DFT results

With r2SCAN+rVV10, we obtain for the (100) surface plane of rutile vanadium(IV) oxide [P42/mnm] (film thickness 11.3 Å) a net magnetic moment μ of 0.33 μ_B/atom.
Calculations on the (11-20) surface plane of Sc2Al [P63/mmc] (film thickness 9.8 Å) with PBE yield a specific surface energy of 1.26 J/m2.
With PBEsol, we obtain for the (001) surface plane of nickel monosilicide [Pmmn] (film thickness 14.0 Å) a specific surface energy of 2.15 J/m2.
Calculations on Mn2CuAuIn8 [P422] with PET-OMat-S (machine-learned potential) (remark: not the ground state) yield a volume per atom of 20.8 Å^3/atom.
Calculations on the (11-20) surface plane of AlBNSb [R3m] (film thickness 10.2 Å) with LDA yield a work function φ of 4.28 eV.
Calculations on manganese aluminium boride MAB phase with PBEsol yield a mean density of states in a window of roughly ±0.4 eV centred on EF of 0.598 states/eV per atom, a spin polarization P close to the Fermi level of 14.70 % and a largest on-site spin moment of 0.362 μ_B. As measured, it has an ordered moment of 0.71 μB (for Mn, 1.6 K, neutron powder diffraction).
With r2SCAN, we obtain for TiNb3C2N2 [P-6m2] a mean density of states in a window of roughly ±0.2 eV centred on EF of 0.405 states/eV per atom, a VRH shear modulus G of 128.6 GPa, an E_Hill of 338.1 GPa, a C11 of 566.8 GPa, a C12 of 183.7 GPa and a C13 of 153.4 GPa.
With PBEsol, we obtain for an oxygen-for-nitrogen substitution (O_N) (site 2 of 3) in Ti7CN6 [R-3m] (with 16.7% oxygen) a mean density of states in a window of roughly ±0.4 eV centred on EF of 0.411 states/eV per atom.
Calculations on the (010) surface plane of P2Te3 [Pnma] (film thickness 5.8 Å) with LDA yield a calculated VBM–CBM gap of 0.31 eV.
Calculations on the (001) surface of rock-salt InN [Fm-3m] (7.1 Å film) with LDA (VWN) (remark: doubtful: it includes the strain energy of another functional's geometry) yield a specific surface energy of 1.11 J/m2.
Calculations on a neutral lithium-on-silver antisite defect (Li_Ag) in Li3Ag [Fm-3m] (cell size N_atoms = 32) with r2SCAN yield a mean density of states in a window of roughly ±0.4 eV centred on EF of 0.356 states/eV per atom.
With r2SCAN, we obtain for the (11-20) surface plane of Cs2PtC2 [P-3m1] (film thickness 11.5 Å) a mean nearest-neighbour (NN) spacing of 2.154 Å, a film thickness measured between the outermost atomic centers of 8.822 Å and a shortest interatomic distance of 1.268 Å.
Calculations on Ga5P3As2 [R3m] with PBE0 yield a calculated lowest direct bandgap of 2.393 eV. When GaP0.6As0.4 (alloy, F-43m) is measured, the smallest direct gap is 2.16 eV (polycrystal, 1e+17 carriers per cm³, 300 K, electroreflectance).
Calculations on Zr6CoAlGa [P-6] with MACE-MPA-0 (machine-learned potential) yield a volume per atom of 19.9 Å^3/atom.
Calculations on a neutral tungsten-site vacancy (V_W) (site 4 of 4) in ordered WS1.75Se0.25 [P3m1] (48-atom supercell, elemental reference states) with PBE+D3(BJ) yield a defect formation enthalpy ΔHf of 6.36 eV.
Calculations on a neutral rubidium-site vacancy (V_Rb) (site 1 of 2) in hexagonal rubidium magnesium trifluoride (cell size N_atoms = 30) with PBE yield a total spin moment per cell of 1.001 μ_B and a largest on-site spin moment of 0.180 μ_B.
With PBEsol, we obtain for a two-dimensional crystal of antimony oxysulfide an electron affinity (EA) of 3.53 eV.
With PBE, we obtain for a neutral oxygen-site vacancy (V_O) (next to 2 Ti) in Sr2TiNbO6 [P4/mmm] (cell size N_atoms = 30) a mean density of states in a window of roughly ±0.4 eV centred on EF of 0.305 states/eV per atom.
Calculations on a (001) film of CaBi2 (about 9 Å thick, with Ba for the outermost Ca) with r2SCAN yield a work function φ of 2.64 eV.
Calculations on the (010) surface plane of GeSiN2O [Cm] (film thickness 6.0 Å) with PBE yield an electron affinity (EA) of 4.76 eV.
With PBE, we obtain for the (001) surface plane of caesium triiodide [Pnma] (film thickness 15.7 Å) an ionisation energy of 6.07 eV.
Calculations on an aluminum-for-arsenic substitution (Al_As) in ThCr2Si2-type BaRh2As2 (on 1 of 10 sublattice sites) with PBEsol yield a substitutional energy of 0.42 eV.
Calculations on the (101) surface plane of LaRu2P2 [I4/mmm] (film thickness 3.8 Å) with MACE-MPA-0 (machine-learned potential) yield a specific surface energy of 1.37 J/m2.
With PET-OMat-S (machine-learned potential), we obtain for the (010) surface plane of HfSnO4 [Cmmm] (film thickness 6.9 Å) a specific surface energy of 0.94 J/m2.